Computed values

According to DFT-LDA, a (11-20)-oriented zirconium carbosulfide MAX phase surface (No. 194) (film thickness 8.5 Å) has an electronic density of states near the Fermi level (within about 0.2 eV) of 0.472 states/eV per atom.
According to PBEsol+U, CrSnO4 (No. 65) has a magnetic moment of 0.33 μB per atom.
As measured, In0.5Ga0.5N (alloy, wurtzite, P63mc) has a band gap of 1.75 eV (film, 295 K, optical absorption). According to r2SCAN meta-GGA, InGaN2 (I-42d) has a theoretical VBM–CBM gap of 0.65 eV.
According to DFT (PBE), Sc3InAl2N6 (C2/m) has a theoretical VBM–CBM gap of 1.28 eV.
According to PET-OMat-S (machine-learned potential), Cs2Hg2Sb2Se3S3 (No. 8) has a formation enthalpy of -0.50 eV per atom.
At the r2SCAN meta-GGA level, Ti4Ni4PtGeSi2 (No. 6) shows a ΔH_mix relative to Ti2Ni2GeSi (P21/m) and Ti2Ni2PtSi (P21/m) of 17.62 meV/atom.
At the DFT (PBE) level, the (100) surface of SrGa4 (I4/mmm) (6.6 Å film) (remark: doubtful) shows an electronic density of states near the Fermi level (within about 0.2 eV) of 0.556 states/eV per atom.
At the DFT (PBE) level, Fe2Ni (No. 164) shows an electronic density of states near the Fermi level (within about 0.4 eV) of 1.188 states/eV per atom, a spin polarization around the Fermi energy of -53.85 % and a highest spin magnetic moment among all atomic sites of 2.548 μ_B.